Compound, Space group, System, Method, Remark, Result, measured
InPS3Se, P1, "+3% uniaxial strain along [001], other dimensions held", GW (G₀W₀@HSE06), -, computed Eg (direct) 3.992 eV, -
Al6GaBN8, P-4m2, biaxially strained by -1% in the (001) plane, HSE06, -, computed Eg (direct) 4.492 eV, -
InSb3STe5, Pm, lattice parameters set to BiSb3STe5 values, HSE06+D3(BJ), -, computed Eg (direct) 0.720 eV, -
Ag2GeTe2Se, Cmc21, lattice parameters set to Ag2GeTe2S values, LDA, doubtful: the gap is so narrow that the bands may be crossed or inverted, computed Eg (direct) 0.143 eV, -
fergusonite lanthanum niobate, -, -, HSE06, -, computed Eg (direct) 5.430 eV, "band gap = 4.35 eV (monoclinic fergusonite, powder, UV-vis diffuse reflectance)"
RhScS, F-43m, -, r2SCAN0, -, computed Eg (direct) 1.214 eV, -
ZnSiN2 (zinc silicon nitride), R3m, pressure: 2.5 GPa, r2SCAN, -, computed Eg (direct) 1.202 eV, -
CdSn5Se6, C2/m, -, HSE06, -, computed Eg (direct) 0.403 eV, -
Cs2KInCl6, Fm-3m, -, HSE06, -, computed Eg (direct) 5.079 eV, -
TlInCl3, R3, +0.75% biaxial strain in the (0001) plane, HSE06, -, computed Eg (direct) 3.099 eV, -
H2Mg2O3, P-3m1, -, DD-RSH-CAM, -, computed Eg (direct) 8.403 eV, -
Zr2Cu4Se3S3, Cm, "(001) in-plane biaxial strain of -4.5%, no out-of-plane cell relaxation", HSE06, -, computed Eg (direct) 1.116 eV, -
Mg2BaP2O8, P-3, lattice parameters set to SrMg2P2O8 values, PBEsol, -, computed Eg (direct) 5.090 eV, -
Ga2CaSb2O7, R32, -, HSE06, -, computed Eg (direct) 4.579 eV, -
AgRbCsSb, Ama2, biaxially strained by +1.5% in the (001) plane, MN12-SX, -, computed Eg (direct) 1.264 eV, -
Sr2PCl, R-3m, lattice parameters set to Ba2PCl values, HSE06@PBE, -, computed Eg (direct) 2.279 eV, -
Ge5SSe2Te2, I4mm, -, HSE06, -, computed Eg (direct) 0.712 eV, -
PtO, P42/mmc, -, B1WC, -, computed Eg (direct) 0.738 eV, -
RbH2I, Pmmn, lattice parameters set to CsH2I values, HISS, -, computed Eg (direct) 5.676 eV, -
orthorhombic perovskite barium titanate, -, +3% [010]/[001] shear strain, HSE06, -, computed Eg (direct) 4.053 eV, "unstrained BaTiO3 (tetragonal, P4mm): smallest direct gap = 3.05 eV (single crystal, 298 K, from k^2 extrapolation, optical absorption edge)"
Ga4In2PAs5, Pmm2, -, HSE06, -, computed Eg (direct) 1.010 eV, -
Al3Ca4LiN6, Im-3m, -, HSE06, -, computed Eg (direct) 1.144 eV; G_VRH 36.97 GPa; Hill Young's modulus EH 93.64 GPa; elastic constant C11 120.3 GPa; elastic constant C12 40.02 GPa; elastic constant C44 35.01 GPa, -
WSCl4 (tungsten thiotetrachloride), P-1, pressure: 0.5 GPa, HSE06+D3(BJ), -, computed Eg (direct) 2.726 eV, -
chalcopyrite CuBSe2, I-42d, biaxially strained by +1% in the (001) plane, HSE06, -, computed Eg (direct) 2.347 eV, -